DFT results

| Compound | Symmetry | System | Theory | Calculated band gap [eV] | expt. |
|---|---|---|---|---|---|
| thortveitite-type Mg2As2O7 | - | - | r2SCAN meta-GGA | 4.31 | - |
| AgInAu4 | R3, rhombohedral | (0001) in-plane biaxial strain of -1% | DFT (PBEsol) | 0.00 | - |
| AgLaOSe | P3m1, trigonal | at the lattice parameters of LaAgOTe | HSE06 hybrid DFT | 0.56 | - |
| ScLaLuAlO6 | R3 | - | DFT-LDA | 4.57 | - |
| CuAu-ordered Ga0.5Al0.5N | - | - | GW (G0W0@PBE) | 4.06 | - |
| VW2NbS8 | Pmm2 | -1% uniaxial strain along [100] | PBE+D3(BJ) | 0.00 | - |
| TiNbSiGe | Pmm2 | -1% biaxial strain in the (001) plane | DFT (PBEsol) | 0.00 | - |
| CuPt-ordered GaP0.5As0.5 | - | - | HSE06@PBE | 1.47 | GaP0.5As0.5 (alloy, F-43m): band gap 2.0 eV (300 K) |
| ordered In0.5Al0.5P | P-4m2, tetragonal | (001) in-plane biaxial strain of +1.6% | HSE06@PBE | 2.27 | In0.5Al0.5P (alloy, F-43m): smallest direct gap 2.61 eV (film, 6e+17 carriers per cm³, p-type cladding layer in laser structure, photoreflectance) |
| YIn2BN4 | Cm | at 6 GPa | AM05 | 1.16 | - |
| ordered Sn0.625Si0.375 | P1, triclinic | (001) in-plane biaxial strain of -1.6% | DFT-LDA | 0.00 | - |
| SnPbY2O6 | R-3, rhombohedral | - | HSEsol | 4.32 | - |
| Al3GaIn3As7 | R3m, rhombohedral | - | SCAN | 0.39 | - |
| ZnSiN2 | R3m, rhombohedral | (0001) in-plane biaxial strain of +1.5% | PBE0@PBE | 2.59 | - |
| ordered Ba0.5Ca0.5Mg2As2 | P2/m, monoclinic | biaxially strained by -2.4% in the (001) plane, cell otherwise fixed | DFT (PBE) | 0.93 | - |
| RuNb3CN2 | I4mm, tetragonal | - | LAK | 0.00 | - |
| wurtzite MgTe | P63mc | +4.5% biaxial strain in the (10-10) plane | RPBE | 1.96 | unstrained MgTe (β, wurtzite, P63mc): band gap 3.49 eV (direct) |
| T2-Al2MgC2 | - | (11-20) in-plane biaxial strain of -1.6% | HSE06 hybrid DFT | 2.44 | - |
| TiGeO4 | Cmmm, orthorhombic | (001) in-plane biaxial strain of -1.6% | optB88-vdW | 1.14 | - |
| wurtzite CdSe | - | - | LAK | 1.27 | band gap 1.74 eV (α, 298 K) |
| Ni3Co3Mg2C2 | P4mm, tetragonal | - | DFT-LDA | 0.00 | - |
| GeTaCSn | P3m1, trigonal | pressure: 6 GPa | revPBE | 0.00 | - |
| Pb2RbPBr2 | P-6m2, hexagonal | (0001) in-plane biaxial strain of -2% | GW (G0W0@PBE) | 0.69 | - |
| ThCN | C2/m, monoclinic | (100) in-plane biaxial strain of -2% | HSE06 hybrid DFT | 2.02 | - |
| Ca2SiO4 | P63mc, hexagonal | - | r2SCAN+rVV10 | 3.73 | - |
| Sn2ZrTiO6 | P4/mmm | - | WC | 1.14 | - |
| ordered Na0.5Li0.5Ta0.5Nb0.5O3 | R3, rhombohedral | uniaxial strain ∥ [0001]: +2.4% | HSE06@PBE | 6.22 | - |
| NiPdAu2Si4 | Pm, monoclinic | - | DFT (PBEsol) | 0.00 | - |
| ordered Mg0.5Zn0.5O | Pmn21, orthorhombic | pressure: 10 GPa | HSE06@PBE | 3.92 | Mg0.5Zn0.5O (alloy): band gap 4.5 eV (film, metastable solid solution) |
| PtNa2C2 | P-3m1, trigonal | - | HSEsol | 0.77 | - |
| CuBiBr2I2 | P2/m | - | HSE06 hybrid DFT | 0.75 | - |
| ordered W0.5Mo0.5S2 | R3m, rhombohedral | - | vdW-DF-C09 | 0.79 | W0.5Mo0.5S2 (R3m): band gap 2.2 eV (nanostructure, 1 layer, 295 K, scanning tunnelling spectroscopy) |